First-principles data

GFN1-xTB (tight binding) predicts that InGa2P3 (Cmc21) (-2.4% biaxial strain in the (100) plane) has a volume of 23 Å³ per atom. r2SCAN gives cubic V (Im-3m, no. 229) (uniaxial [111] strain of +1.5%, laterally clamped) a resistivity times mean free path, ρλ (in the basal plane) of 3.602 10⁻¹⁶ Ω m², a resistivity times mean free path, ρλ (along c) of 3.490 10⁻¹⁶ Ω m², an energy relative to the unstrained cell of 2.218 meV/atom and a uniaxial stress, positive in tension of 3.134 GPa. LDA gives Fe3Ge (Fm-3m) a density of states within about 0.2 eV of the Fermi level of 0.862 states/eV per atom, a mean Fermi velocity of 2.482 10⁵ m/s, a spin polarisation near the Fermi level of -22.66 % and a largest spin moment on one atom of 2.514 μB. When Fe3Ge (Pm-3m) is measured, the ordered moment is 2.2 μB (for Fe, by magnetisation measurements). PET-OMAD-S (machine-learned potential) gives orthorhombic Bi₃Mg₄Sr₂Sb (Amm2, no. 38) a volume of 30 Å³ per atom.